Calculated properties

Within GFN1-xTB (tight binding), ordered Sn$_{0.5}$Ge$_{0.25}$Si$_{0.25}$ (P3m1) is found to have a V/N of 28.0 Å³ per atom.
Within PBE+D3, Ba$_{2}$SnPbO$_{6}$ (P4/mmm) is found to have a V/N of 15.5 Å³ per atom.
ordered Ge$_{0.25}$Si$_{0.75}$O$_{2}$ (Cmmm) (uniaxial strain ε = -2.25% along [010]) was studied in rigid-ion Morse (force field), where its V/N equals 8.5 Å³ per atom.
Within DFT (r2SCAN), Hg$_{6}$S$_{2}$Se$_{3}$Te (P3m1) (+2% equibiaxial strain in (0001)) is found to have a V/N of 30.0 Å³ per atom.
ordered Sn$_{0.5}$Ge$_{0.5}$Te (Pm) was studied in SevenNet-l3i5 (machine-learned potential), where its V/N equals 30.9 Å³ per atom.
RuCoNiSi$_{6}$ (I4mm) was studied in DFT-PBE, where its V/N equals 13.7 Å³ per atom.
selenium (Pmc2$_{1}$) (under 1.5 GPa pressure) was studied in DFT (LDA), where its V/N equals 22.0 Å³ per atom. In experiments on Se (P21/c) at ambient pressure, the volume is 30.28 Å³/atom (diffraction).
Ga$_{2}$AlAs$_{3}$ (P3m1) (ordered, space group P3m1, 33% unlike pairs) was studied in PET-MAD-S 1.6 (machine-learned potential), where its V/N equals 22.9 Å³ per atom.